First-principles data

PbSnP2 [R3m, No. 160], biaxial ε∥ = +3%, (0001) plane by PBE+D3(BJ) → lowest optical phonon at the zone centre (negative if imaginary) 36.52 cm⁻¹
SnSi3 [P-4m2], on the lattice of GeSi3 by SevenNet-l3i5 (machine-learned potential) → lowest optical phonon at the zone centre (negative if imaginary) 83.68 cm⁻¹
2H-LiNbS2 by GGA-PBEsol → lowest optical phonon at the zone centre (negative if imaginary) 61.16 cm⁻¹
B2 NiGa [Pm-3m, No. 221], (110)-plane biaxial strain: -3%, cell clamped out of plane by GGA-PBEsol → lowest optical phonon at the zone centre (negative if imaginary) 227.8 cm⁻¹
Ta4Co7Ge6 [Im-3m] by MACE-MPA-0 (machine-learned potential) → lowest optical phonon at the zone centre (negative if imaginary) -31.44 cm⁻¹
ordered InP0.75Sb0.25 [Amm2, No. 38] by LDA → lowest optical phonon at the zone centre (negative if imaginary) 34.32 cm⁻¹
AlGa5Se6, sheet, in-plane strain: +1.5%, biaxial by PET-MAD-S 1.6+D3(BJ) (machine-learned potential) → lowest optical phonon at the zone centre (negative if imaginary) 55.24 cm⁻¹
EuCO3 [R3m, No. 160], keeping the BaCO3 lattice by MACE-MPA-0 (machine-learned potential) → lowest optical phonon at the zone centre (negative if imaginary) -93.98 cm⁻¹
Co3Pt [Pm-3m, No. 221], at p = 5 GPa by EAM (force field) → lowest optical phonon at the zone centre (negative if imaginary) 155.4 cm⁻¹
tetragonal BiOBr by PBE+D3(BJ) → lowest optical phonon at the zone centre (negative if imaginary) 64.25 cm⁻¹, mean electronic relative permittivity 6.729, long-wavelength refractive index (mean over directions) 2.594, birefringence (extraordinary less ordinary index) -0.382 [expt.: BiOBr (layered BiOBr, P4/nmm): refractive index 2.2 (nanostructure, at 1550 nm, in the basal plane, spectral ellipsometry)]
Heusler Rh2CuSn [Fm-3m] by MACE-MPA-0 (machine-learned potential) → lowest optical phonon at the zone centre (negative if imaginary) 157.9 cm⁻¹
AuAgCd6 [R-3m, No. 166] by PET-OMAD-S (machine-learned potential) → lowest optical phonon at the zone centre (negative if imaginary) 33.05 cm⁻¹
CaPbTi2O6 [Pmm2, No. 25] by GGA-PBE → lowest optical phonon at the zone centre (negative if imaginary) 78.13 cm⁻¹, mean electronic relative permittivity 5.302, long-wavelength refractive index (mean over directions) 2.303
wurtzite BN, ε = +3% along [0001], all other strain components zero by GGA-PBEsol → lowest optical phonon at the zone centre (negative if imaginary) 463.3 cm⁻¹, mean electronic relative permittivity 4.701 [expt.: unstrained BN (cubic): electronic permittivity 4.5 (polycrystal, 298 K, hot-pressed compact of crystallites, infrared reflectivity oscillator analysis)]
B2NP [R3m, No. 160] by MACE-MPA-0 (machine-learned potential) → lowest optical phonon at the zone centre (negative if imaginary) 285.7 cm⁻¹
Ba2Hf2O5S [Pmmm, No. 47] by MACE-MPA-0 (machine-learned potential) → lowest optical phonon at the zone centre (negative if imaginary) -224.2 cm⁻¹
anti-Ruddlesden-Popper Sr4Sb2O by SevenNet-l3i5+D3(BJ) (machine-learned potential) → lowest optical phonon at the zone centre (negative if imaginary) -44.38 cm⁻¹
BaZrO3 [I4/mcm, No. 140], under uniaxial strain of -1% in the [001] direction by rigid-ion Morse (force field) (remark: doubtful: the result may have an error that comes from the set-up or the analysis) → lowest optical phonon at the zone centre (negative if imaginary) 136.1 cm⁻¹
Pd4Co2Si3 [Amm2, No. 38] by PET-OMat-S (machine-learned potential) → lowest optical phonon at the zone centre (negative if imaginary) 82.69 cm⁻¹
Cd5Zn2O7 [C2/m, No. 12] by SevenNet-l3i5 (machine-learned potential) → lowest optical phonon at the zone centre (negative if imaginary) -113.8 cm⁻¹
ordered Cd0.5Zn0.5O [R3m, No. 160], at p = 6 GPa by PET-OMat-S (machine-learned potential) → lowest optical phonon at the zone centre (negative if imaginary) 54.63 cm⁻¹
Au6InSn [P4/mmm, No. 123] by MACE-MPA-0 (machine-learned potential) → lowest optical phonon at the zone centre (negative if imaginary) 27.58 cm⁻¹
K2PdF4 [P4/mmm, No. 123] by PET-MAD-S 1.6 (machine-learned potential) → lowest optical phonon at the zone centre (negative if imaginary) 112.5 cm⁻¹
BaZnC2O6 [R-3m, No. 166] by MACE-MPA-0 (machine-learned potential) → lowest optical phonon at the zone centre (negative if imaginary) -97.66 cm⁻¹
MgCdHgS3 [P3m1, No. 156] by PET-OMAD-S (machine-learned potential) → lowest optical phonon at the zone centre (negative if imaginary) 27.47 cm⁻¹
ordered Ge0.5Si2Sn0.5C2 [P3m1, No. 156] by MACE-MPA-0 (machine-learned potential) (remark: doubtful: it relaxed to a cell whose proportions differ from the given one's by over 8%) → lowest optical phonon at the zone centre (negative if imaginary) 56.05 cm⁻¹
ordered Hg0.25Cd0.75S0.5Se0.5 [Pmm2, No. 25] by PET-MAD-S 1.6+D3(BJ) (machine-learned potential) → lowest optical phonon at the zone centre (negative if imaginary) 22.20 cm⁻¹
TiHfCN [Cm, No. 8] by PET-OMAD-S (machine-learned potential) → lowest optical phonon at the zone centre (negative if imaginary) 124.4 cm⁻¹
GeSi2 [P-3m1], -1% biaxial strain in the (0001) plane by SevenNet-0 (machine-learned potential) → lowest optical phonon at the zone centre (negative if imaginary) 81.90 cm⁻¹
Ruddlesden–Popper Ba3Sn2O7 by MACE-MPA-0+D3(BJ) (machine-learned potential) → lowest optical phonon at the zone centre (negative if imaginary) 69.34 cm⁻¹
wurtzite CdSe [P63mc] by r²SCAN → lowest optical phonon at the zone centre (negative if imaginary) 33.94 cm⁻¹
YNbO4 [P-4m2, No. 115] by SevenNet-0 (machine-learned potential) → lowest optical phonon at the zone centre (negative if imaginary) -140.0 cm⁻¹